Calculated properties

With PET-OMat-S (machine-learned potential), we obtain for PtCuNi in F-43m an aggregate compressional wave velocity V$_{P}$ of 3.602 km/s, a speed of sound (shear waves, polycrystal) of 0.561 km/s and a θ$_{D}$^el of 77.87 K.
With DFT (PBEsol), we obtain for KMgH$_{3}$ in Pm$\bar{3}$m a V/N of 13 Å³ per atom. Experimentally, it has a volume of 13.04 Å³/atom (diffraction).
With WC, we obtain for LuTeF in R$\bar{3}$m a formation energy per atom of -2.5 eV/atom.
With DFT (PBEsol), we obtain for C1 Nd1 Ni3 in Pm-3m, #221 (P = 3 GPa) a DOS within ~0.2 eV of E$_{F}$ of 1.862 states/eV per atom, a spin polarisation near the Fermi level of 65.09 % and a maximum atom-resolved spin moment of 2.887 μ_B.
With DFT-LDA, we obtain for GaBP$_{2}$ in P3m1 a computed E$_{g}$ of 0.3 eV.
With PBE+SOC, we obtain for SnSi$_{2}$Ge$_{3}$ in P3m1 (uniaxially strained by +2.4% along [1$\bar{1}$00]) a DOS within ~0.2 eV of E$_{F}$ of 0.031 states/eV per atom.
With DFT (PBE), we obtain for CoSnS3 in R3c (spins ferromagnetic) a formation energy per atom of -0.3 eV/atom.
Calculations on AlB2-type YB2 in P6/mmm (-2% biaxial strain in the (0001) plane) with r2SCAN meta-GGA (remark: doubtful) yield an E(ε) − E(0) of 12.51 meV per atom.
With DFT-LDA, we obtain for B4Sb2AsP in P-42m a computed direct band gap of 0.861 eV.
With DFT (PBE), we obtain for Al$_{2}$PAs in P3m1 (+3.6% equibiaxial strain in (0001), other strain components zero) a static dielectric constant κ of 12.
Calculations on InGa$_{3}$S$_{4}$ in P3m1 with PBE+D3(BJ) yield a c$_{13}$ of 11.11 GPa, a c$_{33}$ of 36.46 GPa, a c$_{44}$ of 11.10 GPa and a ν$_{VRH}$ of 0.240.
Calculations on Pd2BiSb in P-6m2 with DFT (PBEsol) yield a V/N of 21 Å³ per atom.
Calculations on MnFeAs in P4/nmm (+3% uniaxial strain along [110], other dimensions held) with PET-OMat-S (machine-learned potential) yield an E(ε) − E(0) of 6.527 meV per atom and an applied uniaxial stress (σ > 0 for tension) of 4.882 GPa.
Calculations on Cd$_{2}$Zn$_{2}$S$_{3}$Se in P3m1 (+3% equibiaxial strain in (0001), other strain components zero) with HSE06@PBE yield a computed E$_{g}$ of 1.7 eV.
Calculations on PtNi$_{3}$Si$_{4}$ in Pm ((001) biaxial strain, ε = -1.5%) with DFT (PBEsol) yield a distance from Pt to its farthest first-shell neighbor of 2.767 Å and a lattice strain Δd/d$_{0}$ of the (001) planes of 1.556 %.
With HSE06@PBE, we obtain for 19H-SiC (under uniaxial strain of +4.5% in the [0001] direction, other dimensions fixed) a computed E$_{g}$ of 2.7 eV. In the lab, unstrained SiC (4H) shows a band gap of 3.2 eV (approximate value).
Calculations on a sheet of TiSeTe (same cell size and shape as HfSeTe) with DFT (PBEsol) (remark: doubtful) yield a DOS within ~0.2 eV of E$_{F}$ of 0.278 states/eV per atom.
Calculations on Sb$_{4}$PO$_{4}$I in C2/m with r²SCAN+rVV10 (remark: doubtful: it includes the strain energy of another functional's geometry) yield a formation energy per atom of -0.9 eV/atom.
Calculations on GeSi$_{3}$O$_{8}$ in C2 (uniaxially strained by -1.6% along [010]) with DFT (PBEsol) yield a harmonic mean of the directional hole effective masses of 2.411 m_e, an E(ε) − E(0) of 0.788 meV per atom and an applied uniaxial stress (σ > 0 for tension) of -0.705 GPa.
With r2SCAN meta-GGA, we obtain for ferrite (Fe) a DOS within ~0.2 eV of E$_{F}$ of 0.737 states/eV per atom, a Fermi-surface average of v$_{F}$ of 4.500 10⁵ m/s, a spin polarisation near the Fermi level of -66.69 %, a VRH shear modulus G of 69.45 GPa, an aggregate Young's modulus Y (VRH) of 184.9 GPa and a c$_{11}$ of 232.6 GPa. In experiments on it, the shear modulus is 82 GPa (α, 293 K), the Young's modulus is 210 GPa (welded) and the C11 is 230 GPa (α, single crystal, 298 K).
Calculations on SiGe in R3m with MACE-MPA-0 (machine-learned potential) yield a V/N of 22 Å³ per atom.
Calculations on MoW3S8 in R3m (-0.75% biaxial strain in the (0001) plane) with DFT-LDA yield a V/N of 17 Å³ per atom.
Calculations on PbSnHf$_{2}$O$_{6}$ in P4/mmm (at 9 GPa) with HSE06@PBE yield a computed direct band gap of 3.022 eV.
Calculations on NaAgO in P$\bar{4}$3m with PBE+D3(BJ) (remark: doubtful: it includes the strain energy of another functional's geometry) yield an energy relative to the ordered F$\bar{4}$3m structure of -18.67 meV per atom.
Calculations on PbSrSn$_{2}$Se$_{6}$ in Imm2 with DFT (PBEsol) yield a DOS within ~0.2 eV of E$_{F}$ of 0.267 states/eV per atom.
Calculations on ZnIn$_{2}$SiO$_{6}$ in P$\bar{6}$m2 with PBE+D3(BJ) yield a formation energy per atom of -1.7 eV/atom.
With DFT (PBE), we obtain for SnSiC2 in P-4m2 (-1.6% uniaxial strain along [100]) an effective mass of electrons of 0.31 m_e.
Calculations on Sr$_{2}$N in R$\bar{3}$m with DFT-LDA yield a DOS within ~0.2 eV of E$_{F}$ of 0.328 states/eV per atom and a Fermi-surface average of v$_{F}$ of 4.548 10⁵ m/s.
With MACE-MPA-0 (machine-learned potential), we obtain for Hf9W4S in P63/mmc (-1% biaxial strain in the (0001) plane) a V/N of 20 Å³ per atom.
Calculations on Zn$_{3}$In in I4/mmm with r2SCAN meta-GGA yield a computed E$_{g}$ of 0.0 eV.
Calculations on NaLiI$_{6}$O$_{16}$ in P$\bar{4}$ ((100) biaxial strain, ε = +1.6%) with DFT (PBE) (remark: doubtful: the cells may differ in a second way, such as a distortion that only some of them made, so their differences needn't come from the stated change) yield a harmonic mean of the directional hole effective masses of 4.466 m_e, an E(ε) − E(0) of -0.689 meV per atom and a direction-averaged in-plane stress σ$_{ip}$ (positive for tension) of 0.245 GPa.
Calculations on Mn2PtCdSb2 in Pm with DFT (PBEsol) yield a lattice parameter a of 7.703 Å, a lattice parameter b of 4.468 Å, a c of 7.901 Å, a theoretical density of 8.515 g/cm3, a mean NN distance of 2.660 Å and a β angle of the conventional unit cell of 108.6 °.